Simulation summary

Within DFT-HSE06, cubic CsMnF3 in Pm-3m is found to have a size of the largest magnetic moment inside any manganese atomic sphere of 4.32 Bohr magnetons. Experimentally, it has an ordered moment of 4.77 μB (for Mn, 10 K, neutron powder diffraction).
Within DFT-HSE06, NaCuAsO4 in P21/c is found to have a size of the largest magnetic moment inside any copper atomic sphere of 0.78 Bohr magnetons.
Rb3MoF6 in P21/c was studied in DFT-HSE06, where its size of the largest magnetic moment inside any molybdenum atomic sphere equals 1.76 Bohr magnetons.
Within DFT-HSE06, RbK2ZnF6 in P21/c is found to have a size of the largest magnetic moment inside any zinc atomic sphere of 0.32 Bohr magnetons and a size of the largest magnetic moment inside any fluorine atomic sphere of 0.20 Bohr magnetons.
elpasolite (NH4)2NaCrF6 was studied in DFT-HSE06, where its size of the largest magnetic moment inside any chromium atomic sphere equals 2.42 Bohr magnetons.
Within DFT-HSE06, NaNiTc2O8 in C2/m is found to have a size of the largest magnetic moment inside any nickel atomic sphere of 1.66 Bohr magnetons and a size of the largest magnetic moment inside any technetium atomic sphere of 0.20 Bohr magnetons.
Within DFT-HSE06, BaAgCr2O8 in P-1 is found to have a size of the largest magnetic moment inside any silver atomic sphere of 0.53 Bohr magnetons and a size of the largest magnetic moment inside any oxygen atomic sphere of 0.10 Bohr magnetons.
Within DFT-HSE06, CaTi2O4 in Pnma is found to have a size of the largest magnetic moment inside any titanium atomic sphere of 0.67 Bohr magnetons.
Within DFT-HSE06, Ca2MnGeO6 in P21/c is found to have a size of the largest magnetic moment inside any manganese atomic sphere of 2.62 Bohr magnetons.
Within DFT-HSE06, Ag3PdBr8 in R-3m is found to have a size of the largest magnetic moment inside any bromine atomic sphere of 0.18 Bohr magnetons and a size of the largest magnetic moment inside any silver atomic sphere of 0.14 Bohr magnetons.
Cs2WBr2Cl4 in I4/mmm was studied in DFT-HSE06, where its size of the largest magnetic moment inside any tungsten atomic sphere equals 1.22 Bohr magnetons.
Within DFT-HSE06, Ni2Fe3Nb(PO4)6 in R3 is found to have a size of the largest magnetic moment inside any iron atomic sphere of 4.06 Bohr magnetons and a size of the largest magnetic moment inside any nickel atomic sphere of 1.77 Bohr magnetons.
KLiMn2F6 in R3 was studied in DFT-HSE06, where its size of the largest magnetic moment inside any manganese atomic sphere equals 4.25 Bohr magnetons.
Within DFT-HSE06, CoSbAsO6 in P-31c is found to have a size of the largest magnetic moment inside any cobalt atomic sphere of 2.69 Bohr magnetons.
Ag3InF8 in P1 was studied in DFT-HSE06, where its size of the largest magnetic moment inside any silver atomic sphere equals 0.62 Bohr magnetons and its size of the largest magnetic moment inside any fluorine atomic sphere equals 0.18 Bohr magnetons.
Within DFT-HSE06, Mn3O2F4 in Pmn21 is found to have a size of the largest magnetic moment inside any manganese atomic sphere of 4.10 Bohr magnetons and a size of the largest magnetic moment inside any fluorine atomic sphere of 0.11 Bohr magnetons.
Ag2VCl5 in Imm2 was studied in DFT-HSE06, where its size of the largest magnetic moment inside any vanadium atomic sphere equals 1.72 Bohr magnetons.
NaV2Cl6 in C2/m was studied in DFT-HSE06, where its size of the largest magnetic moment inside any vanadium atomic sphere equals 2.42 Bohr magnetons.
Within DFT-HSE06, La6TcO12 in R-3 is found to have a size of the largest magnetic moment inside any technetium atomic sphere of 0.57 Bohr magnetons.
Within DFT-HSE06, LiAgMnI4 in I-4 is found to have a size of the largest magnetic moment inside any manganese atomic sphere of 4.54 Bohr magnetons.
Cs3Cu2HgF9 in P-3m1 was studied in DFT-HSE06, where its size of the largest magnetic moment inside any copper atomic sphere equals 0.86 Bohr magnetons.
Within DFT-HSE06, Cs2NaCrCl6 in Fm-3m is found to have a size of the largest magnetic moment inside any chromium atomic sphere of 2.77 Bohr magnetons.
Within DFT-HSE06, Mg2InTi3S8 in R-3m is found to have a size of the largest magnetic moment inside any titanium atomic sphere of 0.81 Bohr magnetons.
Within DFT-HSE06, Ba2AlIrO6 in Fm-3m is found to have a size of the largest magnetic moment inside any iridium atomic sphere of 0.83 Bohr magnetons and a size of the largest magnetic moment inside any oxygen atomic sphere of 0.14 Bohr magnetons.